Computed values

Compound & Symmetry & Functional & Volume [Å³ per atom] & observed \\
\hline
LaNi$_{3}$Al$_{2}$ & P6/mmm, #191 & r²SCAN & 16 & - \\
C$_{10}$H$_{14}$B$_{2}$CdCl$_{4}$N$_{2}$O$_{4}$ & P-1, #2 & r2SCAN+rVV10 & 11 & volume = 11.19 Å³/atom (173 K, diffraction) \\
Nb$_{2}$Rh$_{5}$Ga & Pbam, #55 & r²SCAN & 15 & - \\
Cs2Rb3KH6 & C2/m & r2SCAN+rVV10 & 27 & - \\